Q: What does SevenNet-l3i5 (machine-learned potential) give for GaAl2BP4 (Pmm2) (at 4.5 GPa)?
A: The V/N is 17.0 Å³ per atom.

Task: estimate the HSE result for tetragonal ordered Sn0.3Si0.7 (I-4m2) (at a pressure of 1.5 GPa).
Answer: V/N 23.5 Å³ per atom

Task: estimate the HSE result for InAl2AsSb2 (Cm).
Answer: V/N 29.0 Å³ per atom

Task: estimate the N12 result for SnSi4GeC4 (Cm).
Answer: V/N 12.6 Å³ per atom

Q: What does GGA-PBEsol give for tetragonal PtSe (P4_2/mmc)?
A: The V/N is 21.3 Å³ per atom.

Q: What does GGA-PBEsol give for rhombohedral ordered Cd0.6Hg0.4Se (R3m) (biaxially strained by +0.5% in the (10-10) plane)?
A: The V/N is 28.5 Å³ per atom.

Q: What does GGA-PBEsol give for rhombohedral Pt6SnPb5 (R32) (biaxially strained by -0.75% in the (0001) plane)?
A: The V/N is 21.4 Å³ per atom.

Q: What does SevenNet-l3i5 (machine-learned potential) give for Y2ScInN4 (Cmmm)?
A: The V/N is 13.7 Å³ per atom.

Q: What does rVV10 give for Ag2WS4 (I-42m) (+3% uniaxial strain along [100])?
A: The V/N is 24.9 Å³ per atom.

Task: estimate the HSE result for tetragonal CaCuSn (P4/nmm).
Answer: V/N 23.7 Å³ per atom

Q: What does GGA-PBEsol give for Sn2C3Si3 (R3m)?
A: The V/N is 16.6 Å³ per atom.

Task: estimate the HSE result for ZnO (F-43m).
Answer: V/N 11.9 Å³ per atom
Experimentally, ZnO (P63mc) has a volume of 11.90 Å³/atom (293 K, diffraction).

Task: estimate the SOGGA result for tetragonal SrAc2S2H4 (I4/mmm).
Answer: V/N 18.2 Å³ per atom

Q: What does BEEF-vdW give for tetragonal Cs2AuI (P4/mmm)?
A: The V/N is 49.4 Å³ per atom.

Task: estimate the GGA-PBEsol result for rhombohedral Ag3O2 (R-3m).
Answer: V/N 16.0 Å³ per atom

Q: What does SG4 give for rhombohedral ordered Cd0.4Hg0.6Se (R3m)?
A: The V/N is 28.7 Å³ per atom.

Task: estimate the r2SCAN+rVV10 result for monoclinic Sr2Sb2O2S3 (C2/m).
Answer: V/N 21.6 Å³ per atom

Task: estimate the GGA-PBEsol result for rhombohedral CaHfN2 (R-3m).
Answer: V/N 12.8 Å³ per atom

Task: estimate the GGA-PBEsol result for tetragonal Li2SnGeS4 (I-42m).
Answer: V/N 19.7 Å³ per atom

Q: What does AM05 give for tetragonal LaCoAl5 (P4/mmm)?
A: The V/N is 18.1 Å³ per atom.

Q: What does GGA-PBEsol give for tetragonal Y2NiCuC (P4/mmm)?
A: The V/N is 17.2 Å³ per atom.

Task: estimate the r²SCAN result for orthorhombic Sc4CS3 (Cmmm).
Answer: V/N 16.5 Å³ per atom

Q: What does PET-MAD-S 1.6 (machine-learned potential) give for tetragonal Ta4N3 (I4/mmm)?
A: The V/N is 11.8 Å³ per atom.

Q: What does r2SCAN+rVV10 give for rhombohedral Zn2HfTiO6 (R3)?
A: The V/N is 10.8 Å³ per atom.